PET-OMat-S (machine-learned potential) run on CuNa₃I₄ (space group R3̄m) finished: C11 = -24.85 GPa, C12 = 70.92 GPa, C13 = 13.06 GPa, C33 = 35.35 GPa, C44 = 1.29 GPa
SevenNet-0 (machine-learned potential) run on Pb2HfTiO6 (space group Amm2) (remark: without LO-TO splitting) finished: highest-frequency Γ mode without LO–TO splitting = 683 cm^-1
HSE06+D3(BJ) run on Pb₂Sn₂P₂IBr, 2D sheet (remark: doubtful) finished: CBM depth below vacuum = 4.12 eV
DFT-PBEsol run on V₃TaO₈ (space group Amm2), +1% [010] uniaxial strain, lateral dimensions fixed finished: ⟨dNN⟩ = 1.821 Å, shortest V nearest-neighbour distance = 1.680 Å, d_max from V to its first coordination shell = 2.032 Å
PBE+U run on Cr8TlO13 (space group R-3) finished: largest atomic spin magnetic moment = 2.920 μB
DFT-PBE run on VS₂, 2D sheet finished: ionization potential (IP) = 5.95 eV
SevenNet-l3i5+D3(BJ) (machine-learned potential) run on ZrNBr, 2D sheet, biaxially strained in plane by +1% finished: lowest zone-center optical phonon frequency (negative if imaginary) = 39.21 cm^-1
DFT-PBE run on B1 InN, -0.75% biaxial strain parallel to (001) (remark: doubtful) finished: N(E) within ~0.2 eV of EF = 0.014 states/eV per atom
DFT-PBEsol run on Al₂Ga (space group I4/mmm), at 2.5 GPa finished: mean atomic volume = 16.0 Å³ per atom
r2SCAN+rVV10 run on alpha-GeSe, -1.5% strain applied along the [001] axis (remark: doubtful) finished: reciprocal of the direction-averaged inverse hole effective mass = 0.369 m_0
rigid-ion Morse (force field) run on ordered Zr₀.₅Ti₀.₅O₂ (space group Cmmm), +2.4% biaxial strain parallel to (001) finished: mean atomic volume = 12.0 Å³ per atom
rigid-ion Morse (force field) run on Zr₃GeO₈ (space group I4̄2m), -0.8% biaxial strain parallel to (001) finished: strain energy per atom = 2.804 meV per atom, direction-averaged in-plane stress σip (positive for tension) = -5.151 GPa
PBEsol+D3(BJ) run on ordered Mg₀.₂₅Zn₀.₇₅Se (space group P3m1), +1.5% biaxial strain parallel to (0001) finished: strain energy per atom = 3.509 meV per atom, direction-averaged in-plane stress σip (positive for tension) = 1.571 GPa
DFT-PBEsol run on Au (space group Fm3̄m) (remark: doubtful) finished: bulk modulus B = 176 GPa; vs experiment: bulk modulus = 165 GPa
DFT-PBEsol run on AlGaSc₂O₆ (space group Cm), in the In₂GaAlO₆ lattice finished: electron effective mass m* = 0.43 m_0
DFT-PBE run on WO3 (space group P-421m) finished: mean atomic volume = 14.3 Å³ per atom; vs experiment: WO3 (P21/c): volume = 13.22 Å³/atom (diffraction)